Simulation summary

According to r2SCAN meta-GGA, orthorhombic C₂FY₄ [Imma] has a net magnetization of 0.00 μ_B/atom. At the G0W0 from r2SCAN level, 3R-gallium(II) selenide (start: r²SCAN) shows a smallest direct quasiparticle gap from G0W0 on top of r2SCAN of 2.14 eV and a direct QP gap minus fundamental QP gap (G_0W_0 from r2SCAN) of 0.04 eV. In experiments on it, the band gap is 2.0 eV. According to r2SCAN meta-GGA, tetragonal Ag₃Mg₄ [I4/mmm] has a ΔHf of -0.19 eV/atom. According to r2SCAN+rVV10, a (12-1)-oriented surface of gamma-sulphur [P2/c] has a γ_surf of 0.14 J/m2.